First-principles data

Ba2Cr4As4N (space group Pmmm), nonmagnetic calculation by PBEsol => cell volume per atom 18 Å3/atom
TiCu3Al2 (space group P63/mmc) by PBEsol => cell volume per atom 13 Å3/atom
Pd4Mg3Al (space group P4/mmm), P4/mmm ordered phase, 50% dissimilar pairs by SevenNet-0 (machine-learned potential) => cell volume per atom 16 Å3/atom
hafnium trisulphide (space group Cmcm), -1% isotropic strain within the (010) plane by PET-MAD-S 1.6+D3(BJ) (machine-learned potential) => cell volume per atom 20 Å3/atom
VIrRhCo (space group Pmmm), at 8 GPa by HSE06 => cell volume per atom 12 Å3/atom
Sc3Rh2Pt (space group P4/mmm) by WC => cell volume per atom 17 Å3/atom
GeHF3 (space group P63), at 8 GPa by HSE06+D3 => cell volume per atom 11 Å3/atom
C10H10Au2Cl2N2S2 (space group P-1) by HSE06+D3 => cell volume per atom 14 Å3/atom
Ru4Rh2NiAl7 (space group C2/m), at 3 GPa by PBEsol => cell volume per atom 13 Å3/atom
C10H6Se2 (space group P-1) by rVV10 => cell volume per atom 12 Å3/atom [measured: volume = 12.25 Å³/atom (298 K, diffraction)]
L21 TiPd2Al by TM => cell volume per atom 15 Å3/atom
Y3SiN (space group Cmcm), -1% isotropic strain within the (001) plane by r2SCAN => cell volume per atom 21 Å3/atom
Na2LiNiH6 (space group Fm-3m) by PBEsol => cell volume per atom 9 Å3/atom
Nb2Co3Al (space group P4/mmm), +1.5% isotropic strain within the (110) plane by MACE-MPA-0 (machine-learned potential) => cell volume per atom 14 Å3/atom
ordered MnPt5As0.5P0.5 (space group I4/mmm), antiferromagnetic order between adjacent (101) planes by r2SCAN => cell volume per atom 16 Å3/atom
IrAlO4 (space group I41md) by MACE-MPA-0 (machine-learned potential) => cell volume per atom 10 Å3/atom